Calculated properties

crystal; space group; case; theory; remark; result; measured
VO2 (vanadium(IV) oxide); I4/m; -; r²SCAN+U; -; average volume per atom 12.0 Å3/atom; VO2 (P21/c): volume 9.79 Å³/atom (diffraction)
AlSi4C4N; Pmc21; -; r2SCAN meta-GGA; -; incompressibility 224 GPa; -
gadolinium vanadium oxide Gd12V11O36; P-1; -; r2SCAN meta-GGA; -; incompressibility 175 GPa; -
calcium magnesium titanium oxide Ca3MgTi2O8; P21/c; -; HSE06 hybrid DFT; -; calculated minimum direct energy gap 6.14 eV; -
Na6SeS5; P-62m; (11-20) surface; r²SCAN+rVV10; -; γ_surf 0.42 J m⁻²; -
silver protactinium oxide AgPaO3; R-3c; -; r2SCAN meta-GGA; -; "modulus of rigidity 45 GPa; Young's modulus E 122 GPa"; -
magnesium titanium nitride Mg3Ti2N4; P-3m1; (0001) surface plane; the study of adsorption in HSE06 (starting from r²SCAN's structures); -; "HSE06 ΔE_ads(Cl) -1.97 eV; HSE06 adsorption energy of OH -2.03 eV; HSE06 adsorption energy of Cl relative to that of OH 0.05 eV"; -
Na7O6P; P213; element: Na, temperature: 600, vacancies: 2; PET-OMAD corrected by PBEsol, by classical dynamics; -; "log₁₀ Dtr of Na (or upper bound) at 600 K for a vacancy fraction of 2% on its sublattice (classical MD, DFT-corrected potential) -5.51 cm²/s; log₁₀ of the MD-simulated 600 K Na ionic conductivity σ (Na vacancy fraction 2%, DFT-corrected machine-learning potential, may be an upper limit) -0.46 S/cm; activation energy of sodium self-diffusion with 2% vacancies on the sodium sublattice from molecular dynamics with a DFT-corrected interatomic potential 0.25 eV"; -
orthorhombic aluminium molybdate; -; -; r2SCAN meta-GGA; -; "hole self-trapping energy 0.44 eV; energy of the self-trapped hole level above the valence band maximum 1.32 eV"; -
monoclinic yttrium sesquioxide; -; -; r2SCAN meta-GGA; without LO-TO splitting; maximum zone-center phonon frequency (no LO-TO splitting) 612 1/cm; Y2O3 (Ia-3): highest zone-centre phonon 592 cm⁻¹ (powder, Raman)
MgHfO3; Pnma; -; r2SCAN meta-GGA; -; magnetization M 0.00 Bohr magnetons per atom; -
calcium lutetium germanide Ca5LuGe3; Imm2; -; DFT (PBEsol); -; "crystal density 3.81 g/cm^3; electronic density of states at the Fermi level N(EF) 0.50 per eV per atom"; -
Hf2Mo3N6; P63/mcm; (10-12) surface; r2SCAN meta-GGA; -; γ_surf 1.40 J m⁻²; -
Hf3Zr4Pd4; P4/nmm; -; DFT (PBEsol); -; average volume per atom 18.9 Å3/atom; -
cubic dimagnesium germanide(110) slab; -; -; r2SCAN meta-GGA; -; adsorption energy of intact NH3 (r²SCAN) -1.01 eV; -
copper cadmium indium sulfide CuCd2InS4; I-42m; -; r²SCANh; -; calculated electronic band gap 1.32 eV; -
Al8Ga8Mg7EuO32; C2; -; r2SCAN meta-GGA; -; ΔHf -2.79 eV per atom; -
manganese copper arsenide MnCu3As2; P4mm; (001) surface plane, slab: large; the study of adsorption in BEEF-vdW (on RPBE's structures); -; "BEEF-vdW ensemble spread of the H* binding energy 0.15 eV; standard deviation σ_BEEF of the binding energy of adsorbed CO 0.25 eV; standard deviation of E_ads(H) − E_ads(CO) over the BEEF-vdW ensemble 0.14 eV"; -
AgW2S4I; P2/c; -; r²SCAN+rVV10; -; magnetization M 0.00 Bohr magnetons per atom; -
InMnO4F2; Cmme; -; r²SCAN+rVV10; -; ΔHf -1.69 eV per atom; -
strontium iridium tantalum oxide Sr2IrTaO6; P21/c; (10-1) surface plane; r2SCAN meta-GGA; -; γ_surf 1.63 J m⁻²; -
TaCuKRbSe4; F222; -; r²SCAN+rVV10; -; magnetization M 0.00 Bohr magnetons per atom; -
TcIn22Sc8CaS48; R3; -; r2SCAN meta-GGA; -; incompressibility 84 GPa; -
silver iridium oxide Ag8Ir8O27; R3m; -; r2SCAN meta-GGA; the magnetic order is undecided; magnetization M 0.04 Bohr magnetons per atom; -
lanthanum iron boride La2Fe14B; P42/mnm; -; r2SCAN meta-GGA; -; average volume per atom 14.1 Å3/atom; -
Be4Y5CaP8ON21; Cm; -; r2SCAN meta-GGA; -; magnetization M 0.00 Bohr magnetons per atom; -
Zr5Sc2GeS14(001) slab; P-1; -; r2SCAN meta-GGA; may be polar; γ_surf 0.17 J m⁻²; -
cesium lanthanum sulfide Cs2La2S3; P-3m1; -; r²SCAN+rVV10; -; "barrier height for layer gliding 0.03 meV/Å^2; energy barrier for interlayer sliding at the more resistant gap if two exist 0.03 meV/Å^2"; -
Ti3W4C7; P3m1; -; r2SCAN meta-GGA; -; incompressibility 337 GPa; -
Pt2PbTe; P-6m2; -; r2SCAN meta-GGA; -; ΔHf -0.27 eV per atom; -
chromium gold boride Cr2AuB2; I-4m2; (001) surface plane; r2SCAN meta-GGA; -; work function Φ 5.06 eV; -
Ho-Sc-Re-Os compound HoScReOs3; R3m; (01-12) surface plane; r2SCAN meta-GGA; -; γ_surf 2.47 J m⁻²; -